| Crystal | Symmetry | Case | Theory | Remark | Result | expt. |
|---|---|---|---|---|---|---|
| RuRh₃Co₂ | C2/m, No. 12 | +2.4% biaxial strain in the (001) plane | PBEsol | doubtful | strain energy 24.28 meV atom⁻¹ | - |
| Mn2CoNiGe2 | P-6m2 | -1.5% biaxial strain in the (0001) plane | rev-vdW-DF2 | - | near-Fermi-level density of states (DOS, window half-width ≈ 0.2 eV) 0.781 states/eV per atom; spin polarization around the Fermi energy -21.23 %; largest single-site spin moment (m_max) 2.531 μB; strain energy 7.351 meV atom⁻¹; average in-plane stress (σ_xx + σ_yy)/2 (tensile > 0) -6.237 GPa | - |
| magnesium metatitanate | Pm-3m, No. 221 | - | PBE | - | Hill-averaged Poisson ratio 0.294; isotropic aggregate V_P 9.138 km/s; polycrystalline transverse sound velocity 4.933 km/s; Debye temperature derived from elastic moduli 730.9 K | MgTiO3 (R-3): Debye temperature 687 K (from elastic constants, from the density and sound velocities measured by Liebermann); MgTiO3 (ilmenite structure, R-3): longitudinal speed of sound 8.38 km/s (polycrystal), transverse speed of sound 4.49 km/s (polycrystal) |
| Mn ferrite | F-43m, No. 216 | on the lattice of MnAl2O4 | HSE06 | - | magnetic moment per atom 0.29 μ_B/atom | unstrained MnFe2O4 (spinel, Fd-3m): saturation moment per atom 0.714 μB |
| Hf6FeTeS | P-6 | - | r²SCAN | doubtful | average nearest-neighbor distance ⟨d_NN⟩ 2.658 angstrom | - |
| PtNiSi₂ | Pmn2₁, No. 31 | +1.5% uniaxial strain along [010] | MACE-MPA-0 (machine-learned potential) | - | strain energy 1.427 meV atom⁻¹; uniaxial normal stress (compression negative) 2.170 GPa | - |
| Ti₃GeO₈ | C2, No. 5 | - | PBEsol | without LO-TO splitting | ω_max(Γ) 1017 cm⁻¹ | - |
| BiSbTe₃ | - | 2D slab | PBEsol | - | a-axis length 4.286 angstrom; lattice parameter b 7.454 angstrom; average nearest-neighbor distance ⟨d_NN⟩ 3.024 angstrom; distance between the outermost atomic planes 7.466 angstrom | - |
| CsPbBrCl₂ perovskite | P4/mmm, No. 123 | -3% biaxial strain in the (100) plane | GW (G0W0 from PBE) | - | calculated E_g 2.67 eV | unstrained CsPbBrCl2 (alloy, Pnma): band gap 2.88 eV |
| indium(I) iodide | - | 2D slab, +1% uniaxial strain in its plane, at right angles to a shortest lattice vector | GLLB-SC | doubtful | hole effective mass (harmonic mean over directions) 0.427 mₑ | - |
| MgCdSTe | R3m, No. 160 | +1% biaxial strain in the (11-20) plane, other dimensions held | PBE0@PBE | - | calculated E_g 2.05 eV | - |
| cadmium gallate spinel | - | - | LAK | - | electron effective mass m* 0.24 mₑ | - |
| alpha-germanium(IV) nitride | - | +2% uniaxial strain along [0001], other dimensions held | HSE06@PBE | - | calculated E_g 3.24 eV | - |
| La4S5O | Cm | -3.6% biaxial strain in the (001) plane, other dimensions held | PBE | - | average nearest-neighbor distance ⟨d_NN⟩ 2.645 angstrom; smallest first-neighbour distance of sulfur 2.754 angstrom; distance from sulfur to the furthest atom in its first coordination sphere 3.375 angstrom | - |
| titanium monosilicide | Cmmm, No. 65 | +1.5% biaxial strain in the (001) plane | PBEsol | without LO-TO splitting | ω_max(Γ) 361 cm⁻¹ | - |
| CaSrHf₂O₆ | P4/mmm, No. 123 | - | MACE-MPA-0 (machine-learned potential) | - | Hill-averaged shear modulus G_H 89.06 GPa; modulus of elasticity (Hill average) 226.9 GPa; elastic tensor component C11 339.9 GPa; elastic tensor component C12 81.91 GPa; elastic tensor component C13 80.09 GPa; elastic tensor component C33 341.8 GPa | - |
| PtS | P42/mmc | +1.5% biaxial strain in the (001) plane | GW (G0W0 from PBE) | - | calculated E_g 1.32 eV | unstrained PtS (P42/mmc): optical gap 1.4 eV (at an unstated temperature, by diffuse reflectance) |
| NbSbBr | P3m1, No. 156 | -0.5% biaxial strain in the (0001) plane | PBE+D3(BJ) | - | near-Fermi-level density of states (DOS, window half-width ≈ 0.2 eV) 0.627 states/eV per atom; mean Fermi velocity ⟨v_F⟩ 3.751 10⁵ m/s; strain energy 0.620 meV atom⁻¹; average in-plane stress (σ_xx + σ_yy)/2 (tensile > 0) -0.899 GPa | - |
| LaAgSn₂O₆ | P4/mmm, No. 123 | at 8 GPa | PBE | - | atomic volume 13.0 Å³ per atom | - |
| 2H-aluminium phosphide | - | +2% uniaxial strain along [11-20] | HSE06 | - | calculated E_g 2.38 eV | unstrained AlP (F-43m): band gap 2.45 eV (300 K, indirect) |
| W2SSe3 | - | sheet | r²SCAN | doubtful | electron affinity (EA) 3.60 eV | - |
| wurtzite ZnO | P63mc | - | PET-OMat-S+D3(BJ) (machine-learned potential) | - | atomic volume 12.1 Å³ per atom | volume 11.90 Å³/atom (298 K, diffraction) |
| Pb₂TeSeO₆ | Pm, No. 6 | -3% uniaxial strain along [010] | PBEsol | - | atomic volume 16.0 Å³ per atom | - |
| La₃Fe₁₃B₂ | P6/mmm, No. 191 | - | PBE | - | atomic volume 14.2 Å³ per atom | - |